Al3Nb4C6 [No. 194] by DFT-PBEsol → density of states within about 0.4 eV of the Fermi level 0.220 states/eV per atom
Co8FeCrNb2 [No. 186] by DFT-PBE → lattice constant a 4.694 Å, lattice constant c 15.46 Å
SiGe [P63/mmc] by DFT-PBEsol → lowest optical phonon at the zone centre (negative if imaginary) 59.14 cm⁻¹
SnTiC2 [R-3m], -3.6% biaxial strain in the (0001) plane, other dimensions held by PW91 → density of states within about 0.2 eV of the Fermi level 0.207 states/eV per atom, mean Fermi velocity 5.357 10⁵ m/s
Ti2BaSrO6 [No. 123] by DFT-PBEsol (remark: doubtful) → hole mass (harmonic mean over directions) 1.161 m_e
HfMo2N3 [P-3m1], on the lattice of HfTa2N3 by DFT-PBE → density of states within about 0.2 eV of the Fermi level 0.565 states/eV per atom
GaBAs2 [No. 115] by DFT-HSE06 → calculated smallest direct gap 1.371 eV
TaGaC2 [No. 186] by DFT-PBEsol → lowest optical phonon at the zone centre (negative if imaginary) 55.05 cm⁻¹
Cu3Ge (copper germanide) [No. 187], under biaxial strain of +1.5% in the (0001) plane by DFT-PBEsol → volume 13.1 Å³ per atom
BN (boron nitride) [No. 187], under biaxial strain of +2% in the (0001) plane by GFN1-xTB (tight binding) → energy relative to the unstrained cell 23.42 meV/atom, mean in-plane stress, positive in tension 19.41 GPa
Se (selenium) [No. 14] by HSE06@PBE → calculated band gap 1.98 eV; vs measured: optical gap 2.2 eV (300 K, optical transmission)
SnSiO4 [Cmmm], +0.5% uniaxial strain along [100] by DFT-PBE → lowest optical phonon at the zone centre (negative if imaginary) 144.8 cm⁻¹, mean electronic relative permittivity 4.167